Calculated properties

Formula & Symmetry & Theory & Result & expt. \\
\hline
hexagonal ScCaCs2Br6 & No. 187 & DFT-r2SCAN & high-frequency dielectric constant ε∞ (r2SCAN) 3.62 & - \\
cubic SnCaF6 & No. 225 & DFT-PBE & net magnetic moment μ 0.00 μ_B/atom & - \\
cubic IrLiRb2F6 & No. 225 & DFT-r2SCAN & high-frequency dielectric constant ε∞ (r2SCAN) 2.44 & - \\
monoclinic VBaS3 & No. 15 & DFT-r2SCAN & V/N 23.4 A^3/atom & VBaS3 (P63/mmc): volume 21.97 Å³/atom (diffraction) \\
tetragonal Ag2Cs4Te3 & No. 82 & DFT-r2SCAN & calculated band gap Eg 1.78 eV & - \\
tetragonal NaBH4 & No. 137 & r²SCAN+rVV10 & theoretical density 1.20 g cm⁻³; signed distance to the hull of all other phases (positive above) -85 meV per atom; E_coh per atom 3.19 eV/atom & NaBH4 (cubic, Fm-3m): density 1.074 g/cm³ (293 K) \\
rhombohedral Mo3Au3Se7I7 & No. 146 & DFT-HSE06 & calculated band gap Eg 2.62 eV & - \\
MgB2N2 & R-3m & DFT-HSE06 & calculated band gap Eg 2.99 eV & - \\